HSE06 predicts that ordered In0.8Al0.2N (space group Imm2) (+2.4% uniaxial strain along [010]) has a calculated electronic band gap of 1.04 eV.
HSE06 predicts that In4GaN4Sb (space group R3m) has a formation energy from the elements of 0.06 eV/atom.
LDA predicts that Ni2AgZn (space group Fm-3m) (at 16 GPa) has a calculated electronic band gap of 0.00 eV.
PET-MAD-S 1.6 (machine-learned potential) gives NbMo5PtAl (space group Pmm2) (remark: without LO-TO splitting) a top zone-centre optical mode of 331 1/cm.
EAM (force field) predicts that MgZr2Al (space group P4/mmm) (remark: without LO-TO splitting) has a top zone-centre optical mode of 292 1/cm.
GGA-PBEsol predicts that Na2Li (space group Cmcm) has an average distance between Li and its 12 nearest neighbours of 3.499 Å.
r²SCAN gives InAu2Sb (space group Pm) (+1.5% uniaxial strain along [010]) an atomic volume of 22.2 A^3/atom.
HSE06@PBE predicts that Li2HgI4 (space group P-42m) has a calculated smallest direct gap of 2.546 eV.
GGA-PBEsol predicts that AlB4N5 (space group R3m) (+1% biaxial strain in the (0001) plane) has a lowest Γ-point phonon frequency excluding acoustic modes (imaginary reported as negative) of 174.6 1/cm, an average lattice thermal conductivity at 300 K of 175.0 W m-1 K-1, a κL perpendicular to c at 300 K of 227.8 W m-1 K-1 and an average lattice thermal conductivity of the isotopically pure crystal at 300 K of 209.4 W m-1 K-1.
PET-MAD-S 1.6 (machine-learned potential) predicts that MgGa2SiN4 (space group I-42m) (+3% biaxial strain in the (001) plane) has an atomic volume of 11.2 A^3/atom.
Experiment gives TiAl3 (phase not stated) a band gap of 0 eV (metallic, no gap). WC predicts that D019 titanium trialuminide has a calculated electronic band gap of 0.00 eV.
In experiments on Ag2CO3 (P21/m), the band gap is 2.5 eV (monoclinic). HSEsol gives Ag2CO3 (space group P21/m) a calculated electronic band gap of 1.80 eV.
PET-OMat-S (machine-learned potential) gives Cu4TiTe4 (space group I-42m) (remark: without LO-TO splitting) a top zone-centre optical mode of 265 1/cm.
HSE06 predicts that Sc2AlGa (space group Fm-3m) has a lowest Γ-point phonon frequency excluding acoustic modes (imaginary reported as negative) of 183.3 1/cm.
PET-OMat-S (machine-learned potential) gives CdAlAsSe (space group R3m) an atomic volume of 26.2 A^3/atom.
GGA-PBEsol gives Cu2P (space group Fm-3m) an atomic volume of 13.2 A^3/atom.
PET-OMAD-S (machine-learned potential) predicts that In4BP4As (space group I-4m2) (at 1 GPa) has an atomic volume of 22.3 A^3/atom.
LDA gives Mn3Pb (space group Cmcm) a net magnetic moment μ of 1.10 Bohr magnetons per atom.
GGA-PBEsol gives YSc3O8 (space group Cm) (-1.6% biaxial strain in the (010) plane) (remark: without LO-TO splitting) a top zone-centre optical mode of 936 1/cm.
optB88-vdW gives W2GaC (space group P63/mmc) (at 6 GPa) an atomic volume of 13.3 A^3/atom.
optPBE-vdW gives ScSnSbTe4 (space group R3m) a calculated smallest direct gap of 0.538 eV.
r²SCAN gives Zr2CuPdAl2 (space group C2/m) a crystallographic density Dx of 6.725 g cm⁻³, a mean nearest-neighbour (NN) spacing of 2.735 Å, an average distance between Cu and its 6 nearest neighbours of 2.604 Å and an average distance between Pd and its 6 nearest neighbours of 2.608 Å.
Measurements on unstrained NbN (δ, cubic, Fm-3m) find a band gap of 0 eV (a metal, no gap). r2SCAN+rVV10 gives delta′-niobium nitride (+0.8% uniaxial strain along [0001]) a calculated electronic band gap of 0.00 eV.
Experimentally, unstrained Ag (Fm-3m) has a volume of 17.05 Å³/atom (293 K, diffraction). WC gives Ag (silver) (+2% uniaxial strain along [110]) an atomic volume of 17.0 A^3/atom.